| Formula | Space group | Case | Functional | Volume per atom [Å^3/atom] | observed |
|---|---|---|---|---|---|
| FePtCo2Pd8 | Pm | - | r²SCAN | 14.3 | - |
| Sc4InGaS2 | P-6m2 | 1 + 1 superlattice | SevenNet-l3i5 (machine-learned potential) | 20.1 | - |
| Ti2Cr | I4/mmm | - | PET-OMat-S (machine-learned potential) | 15.2 | - |
| SrLiSbTe3 | P21/m | - | PET-OMAD-S (machine-learned potential) | 31.0 | - |
| Cr3Si-type Nb3Sb | - | - | SevenNet-0 (machine-learned potential) | 18.7 | volume 18.19 Å³/atom (diffraction) |
| HfSnPb | C2/m | 2 + 2 superlattice | GGA-PBEsol | 23.3 | - |
| BeHgSiGeAs4 | I-4 | 1 + 1 superlattice | GGA-PBEsol | 21.7 | - |
| TiNb2 | Cmcm | - | r²SCAN | 17.7 | - |
| D022 NbAl3 | - | - | PET-OMat-S (machine-learned potential) | 16.0 | - |
| ZrTiO4 | Pmma | 2 + 2 superlattice | r²SCAN | 12.9 | - |
| Ca2ZnCdP2 | Cm | 1 + 1 superlattice | r²SCAN | 22.7 | - |
| LaRhBC | P4/nmm | - | vdW-DF-cx | 14.6 | - |
| CsRbZn2P2 | P-3m1 | - | r²SCAN | 27.2 | - |
| CuAuNiSn2 | P3m1 | - | r²SCAN | 17.6 | - |
| RbAlP | C2/m | - | HSE | 26.0 | - |
| Ti2Cd | I4/mmm | - | HSE | 18.2 | volume 18.36 Å³/atom (diffraction) |
| Ag2InGaO4 | P2/m | 1 + 1 superlattice | GGA-PBEsol | 13.2 | - |
| NbCo2 | Fd-3m | - | GGA-PBEsol | 12.2 | volume 12.95 Å³/atom (diffraction) |
| NiAs-type MgTe | - | - | GGA-PBEsol | 25.8 | MgTe (P63mc): volume 33.00 Å³/atom (diffraction) |
| chalcopyrite-type CuPN2 | - | - | LDA | 9.3 | - |
| Cd2In2BiSbSe2 | Pm | 1 + 1 superlattice | PET-OMat-S (machine-learned potential) | 34.4 | - |
| MgYCuAsP | P3m1 | 1 + 1 superlattice | r²SCAN | 19.7 | - |
| CsTlNiSe2 | Imm2 | - | GGA-PBEsol | 27.6 | - |
| CaCoAuSiGe | Imm2 | 3 + 3 superlattice | PET-OMat-S (machine-learned potential) | 17.9 | - |
| NbMoW6 | Pmmm | 1 + 1 superlattice | HSE | 16.0 | - |
| TaMn2B | Cmcm | - | HSE | 10.8 | - |
| Eu4As2O | I4/mmm | - | SevenNet-0 (machine-learned potential) | 25.9 | volume 26.57 Å³/atom (diffraction) |
| Ti2Au | I4/mmm | - | HSE | 16.9 | - |
| Ni3Pt | I4/mmm | - | EAM (force field) | 11.5 | - |
| Hg5ZnSe2Te4 | P3m1 | - | GGA-PBEsol | 31.5 | - |
| Hf2ZnN | Cmcm | - | r²SCAN | 15.0 | - |
| La2Y2GePTe2 | Cmm2 | 2 + 2 superlattice | GGA-PBEsol | 28.0 | - |